Calculations on AgAlP2Se5S in P1 with GW (G₀W₀@PBEsol) yield a theoretical minimum direct energy gap of 2.426 eV.
With DFT (LDA), we obtain for monoclinic YO$_2$ in #12 (with the lattice vectors of LaO$_2$) a theoretical minimum direct energy gap of 3.567 eV.
With r2SCAN+SOC, we obtain for trigonal Cd$_4$Hg$_2$STe$_5$ in #156 (biaxial ε$_∥$ = +2%, (0001) plane) (remark: doubtful: the gap is so narrow that the bands may be crossed or inverted) a theoretical minimum direct energy gap of 0.053 eV.
Calculations on SbAsS3 in Pmn21 with HSE06+D3(BJ) yield a theoretical minimum direct energy gap of 1.725 eV.
Calculations on monoclinic ZrTiSnS$_6$ in #8 with DD-r2SCANH yield a theoretical minimum direct energy gap of 1.571 eV.
With LDA+SOC, we obtain for Cs2AuBr in R-3m (on the lattice of Cs2AuCl) a theoretical minimum direct energy gap of 2.914 eV.
Calculations on monoclinic SnPb$_3$F$_4$Br$_4$ in #8 (-0.8% [010] uniaxial strain) with DD-RSH-CAM+SOC yield a theoretical minimum direct energy gap of 3.465 eV.
With HSE12+SOC, we obtain for Hg2Zn3S2Te3 in Imm2 (-1% uniaxial strain along [100]) a theoretical minimum direct energy gap of 0.779 eV, an E(ε) − E(0) of 0.537 meV per atom and a stress along the uniaxial loading direction (positive for tension) of -0.634 GPa.
With HISS, we obtain for tetragonal Ba$_3$Sc$_2$Cu$_2$O$_5$S$_2$ in #139 a theoretical minimum direct energy gap of 3.537 eV. When it is measured, the band gap is 3.27 eV (powder, diffuse reflectance).
Calculations on orthorhombic Ca$_4$NBiTe in #63 with DD-r2SCANH yield a theoretical minimum direct energy gap of 2.005 eV.
With CAM-B3LYP, we obtain for hexagonal ordered Mg$_{0.5}$Zn$_{0.5}$O in #187 (+2.4% [1$\bar{1}$00] uniaxial strain) a theoretical minimum direct energy gap of 6.834 eV. When Mg0.5Zn0.5O (alloy, P63mc) is measured, the band gap is 4.5 eV (film).
With MS-PBEl, we obtain for Hg3Zn5S5Se3 in P3m1 (remark: doubtful: the gap is so narrow that the bands may be crossed or inverted) a theoretical minimum direct energy gap of 0.056 eV.
With LC-ωPBE+SOC, we obtain for In3GaSbAs3 in R3m a theoretical minimum direct energy gap of 4.732 eV.
Calculations on monoclinic YScAl$_2$N$_4$ in #12 (biaxial ε$_∥$ = +2.4%, (010) plane) with HSE12s yield a theoretical minimum direct energy gap of 2.656 eV.
Calculations on CsSnSb in P3m1 with M06-SX yield a theoretical minimum direct energy gap of 0.517 eV.
Calculations on InGaAl2N4 in C2/m (at p = 12 GPa) with DFT (LDA) yield a theoretical minimum direct energy gap of 2.357 eV.